Computed values

[hybrid DFT (HSE06)] rhombohedral CsClF6 [R-3, no. 148], (0001) in-plane biaxial strain of -0.8%: calculated minimum vertical band gap = 4.584 eV
[hybrid DFT (HSE06)] CsKZrF6 [P312], -4.5% biaxial strain in the (10-10) plane: calculated minimum vertical band gap = 8.910 eV
[DFT (PBEsol)] FeSi-type RuGe, (111) in-plane biaxial strain of +2.25%, no out-of-plane cell relaxation (remark: doubtful: the gap is so narrow that the bands may be crossed or inverted): calculated minimum vertical band gap = 0.200 eV [measured: unstrained RuGe (B20 cubic, P213): band gap 0.15 eV (ceramic, electrical resistivity)]
[CAM-B3LYP] rhombohedral CuK5Sb2 [R-3m, no. 166]: calculated minimum vertical band gap = 3.971 eV
[sX-LDA] monoclinic BiSbSe2Te [P2_1/m, no. 11], at 3 gigapascals: calculated minimum vertical band gap = 0.464 eV [measured: BiSbSe2Te (tetradymite solid solution, R-3m) at ambient pressure: band gap 0.3 eV (77 K, scanning tunneling spectroscopy)]
[hybrid DFT (HSE06)] rhombohedral Bi2Se3 [R-3c, no. 167]: calculated minimum vertical band gap = 1.441 eV [measured: Bi2Se3 (R-3m): band gap 0.3 eV (298 K)]
[hybrid DFT (HSE06)] SrMg3O4 [Cmmm]: calculated minimum vertical band gap = 4.821 eV
[hybrid DFT (HSE06)] SrBi2O6 [P-31m], +1.5% biaxial strain in the (10-10) plane: calculated minimum vertical band gap = 3.006 eV, elastic strain energy = 2.794 meV atom⁻¹, mean in-plane stress σ_∥ (positive = tensile) = 1.849 GPa